At the HSE06@PBE level, the (001) surface of YNbO4 in P2/c (10.6 Å film) shows a conduction band minimum below the vacuum level of 2.9 eV.
In experiments on NiO (R-3m), the band gap is 3.5 eV (4 K, optical reflectivity). At the GGA-PBEsol level, rhombohedral NiO in R-3m, No. 166 (remark: doubtful) shows a calculated largest spacing between adjacent energy levels near the Fermi level of 0.731 eV and a calculated highest occupied to lowest unoccupied eigenvalue gap of 0.731 eV.
At the GGA-PBE level, ScVC2 in R-3m shows an average volume per atom of 10 Å³ per atom.
According to DFT-LDA, a two-dimensional crystal of rhombohedral WSeTe in R3m, No. 160 (layer count 4) (remark: doubtful) has a conduction band minimum below the vacuum level of 3.3 eV.